{"formula": "SnAu2K2S4", "sg": "P-1", "xc": "HSEsol", "computed lowest direct bandgap [eV]": 2.99}
{"formula": "Zn2CaN2", "sg": "P-3m1", "case": "r²SCAN-relaxed geometry", "xc": "HISS", "computed lowest direct bandgap [eV]": 2.62, "experimental value": "band gap = 1.92 eV (trigonal, isostructural to CaMg2N2, ceramic, 300 K, photoluminescence)"}
{"formula": "VTl3S4", "sg": "I-43m", "xc": "HSE06", "computed lowest direct bandgap [eV]": 2.91, "experimental value": "optical gap = 1.8 eV (optical transmittance edge)"}
{"formula": "diamond cubic Si", "sg": "Fd-3m", "xc": "B3LYP", "computed lowest direct bandgap [eV]": 3.81, "experimental value": "smallest direct gap = 3.38 eV (298 K, approximate, transition at zone centre, electromodulation reflectance)"}
{"formula": "pyrochlore Ti2Y2O7", "sg": "Fd-3m", "xc": "r2SCAN0", "computed lowest direct bandgap [eV]": 5.67}
{"formula": "wurtzite GaN", "sg": "P63mc", "xc": "HSEsol", "computed lowest direct bandgap [eV]": 3.32, "experimental value": "band gap = 3.4 eV (2H)"}
{"formula": "SiI4", "sg": "Pa-3", "xc": "revPBE+D3", "computed lowest direct bandgap [eV]": 2.59}
{"formula": "Ca5(PO4)3F", "sg": "P63/m", "xc": "rev-vdW-DF2", "computed lowest direct bandgap [eV]": 5.67}
{"formula": "In2Na2GeS6", "sg": "Cc", "case": "geometry optimized at the r²SCAN+rVV10 level", "xc": "B3LYP", "computed lowest direct bandgap [eV]": 3.66, "experimental value": "band gap = 3.17 eV (powder, 298 K, UV-vis diffuse reflectance)"}
{"formula": "fergusonite NbLaO4", "sg": "C2/c", "xc": "r2SCAN0", "computed lowest direct bandgap [eV]": 6.61, "experimental value": "band gap = 4.35 eV (monoclinic fergusonite, powder, UV-vis diffuse reflectance)"}
{"formula": "Gd2O3", "sg": "Ia-3", "xc": "PBE", "computed lowest direct bandgap [eV]": 3.16, "experimental value": "Gd2O3 (C2/m): optical gap = 5.1 eV (roughly, at an unstated temperature, by electron energy-loss spectroscopy, on a thinned polycrystal)"}
{"formula": "Cs2TeI6", "sg": "Fm-3m", "case": "on the r2SCAN+rVV10 structure", "xc": "CAM-B3LYP", "computed lowest direct bandgap [eV]": 4.29}
{"formula": "InBiBa2Se5", "sg": "Cmc21", "case": "geometry optimized at the r²SCAN+rVV10 level", "xc": "r2SCANh", "computed lowest direct bandgap [eV]": 2.19}
{"formula": "chalcopyrite GaLiTe2", "case": "geometry optimized at the r²SCAN+rVV10 level", "xc": "QSGW", "computed lowest direct bandgap [eV]": 3.44, "experimental value": "band gap = 2.31 eV (chalcopyrite)"}
{"formula": "LaPO4", "sg": "P21/c", "xc": "r2SCANh", "computed lowest direct bandgap [eV]": 6.89, "experimental value": "band gap = 8.7 eV"}
{"formula": "In2Zn2S5", "sg": "R3m", "case": "geometry optimized at the r²SCAN+rVV10 level", "xc": "PBE0", "computed lowest direct bandgap [eV]": 1.48, "experimental value": "band gap = 2.65 eV (IIIa, 77 K, direct, E perpendicular to c, reflection)"}
{"formula": "K2Ce(PO4)2", "sg": "I41/amd", "xc": "RPBE", "computed lowest direct bandgap [eV]": 1.34, "experimental value": "K2Ce(PO4)2 (P21/c): band gap = 2.46 eV (optical absorption)"}
{"formula": "CuP2", "sg": "P21/c", "case": "r²SCAN-relaxed geometry", "xc": "mBJ", "computed lowest direct bandgap [eV]": 1.11}
{"formula": "Bi6Cu3S10I", "sg": "Pnma", "xc": "r2SCAN+rVV10, corrected for spin-orbit coupling", "computed lowest direct bandgap [eV]": 0.50}
{"formula": "CuBaTeF", "sg": "P4/nmm", "xc": "B3LYP", "computed lowest direct bandgap [eV]": 2.53, "experimental value": "band gap = 2.3 eV (P4/nmm, 298 K, bulk)"}
{"formula": "CsH2PO4", "sg": "P21/m", "xc": "PBEsol", "computed lowest direct bandgap [eV]": 5.40}
{"formula": "BaSnS2", "sg": "P21/c", "case": "on the r2SCAN+rVV10 structure", "xc": "HISS", "computed lowest direct bandgap [eV]": 2.76, "experimental value": "band gap = 2.4 eV (monoclinic)"}
{"formula": "δ-Y2S3", "case": "r²SCAN-relaxed geometry", "xc": "r2SCAN with spin-orbit coupling", "computed lowest direct bandgap [eV]": 1.87, "experimental value": "band gap = 2.58 eV (monoclinic)"}
{"formula": "cubic BaZrO3", "sg": "Pm-3m", "xc": "HSE06", "computed lowest direct bandgap [eV]": 4.97, "experimental value": "smallest direct gap = 4.89 eV (cubic perovskite, UV-visible transmittance)"}